Simulation summary

compound  symmetry  case  functional  result  lab value
hexagonal ThCu₂ intermetallic  P6/mmm, hexagonal  -  DFT (r2SCAN)  volume 19.2 Å³ per atom  volume 19.29 Å³/atom (diffraction)
monoclinic Ga₈O₅(BO₄)(BO₃)₃  Cm, monoclinic  -  hybrid DFT (HSE06)  net moment 0.00 μB per atom  -
monoclinic Cu₁₆Zn₈Sn₇RuS₃₂  Cm, monoclinic  -  r²SCANh  energy of formation -0.59 eV per atom  -
Ir2Sn3  P63/mmc  (0001) surface  DFT (r2SCAN)  surface energy 0.81 J/m²  -
rhombohedral K₅CuSb₂ (potassium copper antimonide)  R3̄m, rhombohedral  -  r²SCAN+rVV10  density 2.99 g/cm³; energy above competing phases 4 meV/atom; cohesive energy 2.27 eV/atom  -
rhombohedral SrSn₃Te₄ (strontium tin telluride)  R3̄m, rhombohedral  -  r²SCAN+rVV10  net moment 0.00 μB per atom  -
Sr3B2S6  C2/c  -  hybrid DFT (HSE06)  theoretical least direct gap 3.28 eV  -
InGa3N4  Cm  Ru on Ga's site  the study of a defect (r²SCAN, against HSE06's band edges, with one trapped carrier's self-interaction removed)  defect's formation energy in mid-gap, under the growth that favours it 3.14 eV; defect's formation energy in mid-gap on its cheapest site, under the growth that favours it 3.14 eV  -
orthorhombic CuNi(CN)₄ (copper tetracyanonickelate)  Cmcm, orthorhombic  -  hybrid DFT (HSE06)  theoretical band gap 3.83 eV  band gap 2.7 eV (powder, diffuse reflectance edge)
tetragonal ordered CdTe₀.₅Se₀.₅  P4̄m2, tetragonal  substitutional Bi impurity at the Se site (BiSe)  the study of a defect (r²SCAN+rVV10, along one configuration coordinate)  width of the defect's emission band at half its height, at 300 K 0.27 eV; defect's Huang-Rhys factor 21.0  -
monoclinic CaAu₂Si (calcium gold silicide)  P2₁/c, monoclinic  (110) surface plane  DFT (r2SCAN)  work function 3.03 eV  -
trigonal Zr₆O (zirconium oxide)  P3̄1m, trigonal  (112̄0) surface plane  DFT (r2SCAN)  work function 3.59 eV  -
monoclinic SnRu₁₅C₆₄O₆₄  C2/m, monoclinic  -  hybrid DFT (HSE06)  theoretical band gap 0.67 eV  -
orthorhombic ordered CuTe₀.₂₅Se₀.₇₅  Pmn2₁, orthorhombic  -  r²SCAN+rVV10  shear modulus 12 GPa; Young's modulus 35 GPa  -
rhombohedral PtCu₆ intermetallic  R3̄, rhombohedral  -  DFT (r2SCAN)  net moment 0.00 μB per atom  -
orthorhombic BaMgCdSe₃ (barium magnesium cadmium selenide)  Cmcm, orthorhombic  -  hybrid DFT (HSE06)  theoretical band gap 2.81 eV  -